DFT results

CdGeBi₂ (space group I4̄2d, No. 122) was studied in OFR2, where its volume equals 34 Å³ per atom.

Within DFT-HSE06, TaCu (space group P4/mmm, No. 123) is found to have a volume of 15 Å³ per atom.

TlAlPAs (space group P3m1, No. 156) was studied in DFT-PBEsol, where its volume equals 25 Å³ per atom.

Within r²SCAN-L, AgSb₂Sn (space group P4mm, No. 99) is found to have a volume of 25 Å³ per atom.

K2LiIrBr6 (space group P-3m1) was studied in DFT-r2SCAN, where its volume equals 30 Å³ per atom.

Within SevenNet-l3i5 (machine-learned potential), Ti₃Ag (space group P6₃/mmc, No. 194) (remark: doubtful: it relaxed to a cell whose proportions differ from the given one's by over 8%) is found to have a volume of 17 Å³ per atom. Measurements on Ti3Ag (P4/mmm) find a volume of 17.31 Å³/atom (diffraction).

Within DFT-PBEsol, Hf2Mn2Al3 (space group P6/mmm) (remark: not the ground state) is found to have a volume of 16 Å³ per atom.

Mg₆TiO₈ (space group Fm3̄m, No. 225) (uniaxial strain ∥ [001]: -0.75%) was studied in DFT-PBEsol, where its volume equals 10 Å³ per atom.